Computed values

At the DFT (PBEsol) level, cubic TbH2 (-2.25% (111) biaxial strain) (remark: not the ground state) shows an average vF of 0.627 10⁵ m/s, a spin polarization near the Fermi level of -91.30 %, a largest atomic spin magnetic moment of 5.789 μB, an E_strain of -3.654 meV/atom and a mean in-plane stress (negative in compression) of -4.223 GPa. Measurements on unstrained TbH2 (Fm-3m) find an ordered moment of 7.9 μB (for Tb, 4 K, powder neutron diffraction).

At the DFT (PBE) level, tetragonal SnPbBa2O6 (P4/mmm) (remark: doubtful: it includes the strain energy of another functional's geometry) shows an E_f of -2.0 eV atom⁻¹.

At the EAM (force field) level, orthorhombic Ni3PdCo2Fe2 (Pmm2) (+2% (001) biaxial strain) shows an E_strain of 3.031 meV/atom and a mean in-plane stress (negative in compression) of 1.769 GPa.

At the PBE+D3(BJ) level, 2H-TaS2 (P63/mmc) shows an a-axis length of 3.301 Å, a lattice parameter c of 12.02 Å, a D_calc of 7.173 g/cm^3 and a mean nearest-neighbour distance of 2.468 Å. When TaS2 (P63/mmc) is measured, a = 3.316, c = 12.07 Å and the density is 6.86 g/cm³ (hexagonal).

At the DFT (PBE) level, trigonal SiGe11 (P3m1) (uniaxial [11-20] strain of +1.5%) shows an a-axis length of 4.044 Å, a lattice parameter c of 19.97 Å, a D_calc of 4.811 g/cm^3, a mean nearest-neighbour distance of 2.475 Å, a shortest center-to-vertex distance in the Si coordination polyhedron of 2.444 Å and a longest Si–X distance (X = first-shell neighbor) of 2.477 Å.

According to WC, a sheet of WS2 (+3% uniaxial strain along a shortest lattice vector) has an E_vac − E_CBM of 4.1 eV.

At the r²SCAN+rVV10 level, rhombohedral Cu3AgO2 (R-3m) shows a calculated min. direct gap of 1.003 eV.

At the rev-vdW-DF2 level, trigonal ordered W0.5Mo0.5O2 (P-3m1) shows a conduction-band effective mass of 0.65 m₀.

At the PBE0@PBE level, Zn3SeTe2 (I-4m2) (+2.4% uniaxial strain along [001], other dimensions held) shows a calculated min. direct gap of 2.548 eV.

At the DFT (PBE) level, MnFeCo3Pd3 (P4mm) shows an a-axis length of 3.857 Å, a lattice parameter c of 7.127 Å, a D_calc of 9.502 g/cm^3, a mean nearest-neighbour distance of 2.526 Å, a shortest center-to-vertex distance in the Mn coordination polyhedron of 2.640 Å and a longest Mn–X distance (X = first-shell neighbor) of 2.809 Å.

According to DFT-LDA, rhombohedral BiAuAsBr (R3m) (uniaxially strained by +1.6% along [1-100], zero transverse strain) has a density of states within about 0.2 eV of the Fermi energy of 0.109 states/eV per atom.

According to DFT (PBEsol), trigonal ZnBeSeTe (P3m1) (remark: doubtful) has a static relative permittivity of 10.